Crystal & Symmetry & System & experiment & Theory & Remark & Result \\
\hline
Zr₃W₂ & I4/mmm & +0.8% uniaxial strain along [001] & - & PBEsol & - & volume 19 Å³ per atom \\
CoSnF₆ & R3̄ & - & - & AM05 & - & largest spin moment on one atom 2.569 μB \\
CuHg₂GaSe₄ & Cm & - & - & PET-OMAD-S (machine-learned potential) & without LO-TO splitting & top optical phonon 231 cm⁻¹ \\
C2HgN2O2 & Cmce & at 4.5 GPa & C2HgN2O2 (Cmce) at ambient pressure: optical gap 4.4 eV (optical measurement) & CAM-B3LYP & - & calculated band gap 7.9 eV \\
K₂Al₂Se₃S & Pm & on the lattice of Rb2Al2Se3S & - & r2SCAN & - & median energy of the optical transitions 6.979 eV \\
hexagonal FeGe & P6/mmm & +2.4% uniaxial strain along [11-20] & unstrained FeGe (P6/mmm): ordered moment 1.6 μB (single crystal, for Fe, 4.2 K, single-crystal neutron diffraction) & PBEsol+SOC & - & density of states within about 0.2 eV of the Fermi level 0.858 states/eV per atom; largest spin moment on one atom 1.495 μB; largest orbital moment on one atom, in size 0.048 μB \\
CaAuBi & P6₃/mmc & at 2 GPa & - & r2SCAN & - & change in volume -4.143 % \\
Eu2PtCuAl4 & Amm2 & - & - & HSEsol & - & density of states within about 0.2 eV of the Fermi level 0.395 states/eV per atom; spin polarisation near the Fermi level 0.66 %; largest spin moment on one atom 6.967 μB \\